PBEsol+SOC predicts that a CrIr5(10-10) slab in P-62m, No. 189 (thickness t = 4.1 Å) has an electron work function of 5.3 eV.
DFT (r2SCAN) gives Ge substituting for In in Co4InSe8 in F-43m (1 in 4) a substitution energy of 0.3 eV.
DFT (r2SCAN) predicts that rhombohedral V2O3 has a length of lattice vector a of 4.981 Å, a lattice parameter c of 14.04 Å, a calculated density of 4.949 g cm⁻³, an average distance from each atom to its closest neighbor of 1.973 Å and a mean nearest-neighbour (NN) distance of vanadium for a coordination number of 6 of 2.021 Å. In the lab, V2O3 (R-3c) shows a = 4.952, c = 14.002 Å (diffraction) and a density of 4.87 g/cm³ (corundum, given as specific gravity).
DFT (PBEsol) gives the (11-20) surface of TlGeSbBr6 in P312 (7.1 Å film) an electron affinity χ of 3.8 eV.
DFT (r2SCAN) gives a neutral Va_In center in La3RhPt2In3 in P31m, No. 157 (27-atom supercell, referenced to the pure elements) a formation enthalpy of 1.9 eV.
DFT (r2SCAN) predicts that a Cd_Ga center in ScAuGa in P-6m2, No. 187 (substituted fraction x = 1/12) (remark: doubtful) has a substitution energy of 1.1 eV.
HSE06+D3(BJ) predicts that a Re_Si center in orthorhombic SiSe2 in Ibam, No. 72 (substituted fraction x = 1/16) has a calculated largest energy gap near the Fermi level of 1.253 eV, a calculated energy gap between occupied and unoccupied states of 1.253 eV, a total magnetic moment per cell of 1 Bohr magnetons and a largest atomic spin magnetic moment of 0.613 Bohr magnetons. Measurements on undoped SiSe2 (phase not stated) find a band gap of 2.4 eV.
GAM gives Cs2NiBrCl5 in I4mm a calculated largest energy gap near the Fermi level of 0.409 eV and a calculated energy gap between occupied and unoccupied states of 0.409 eV.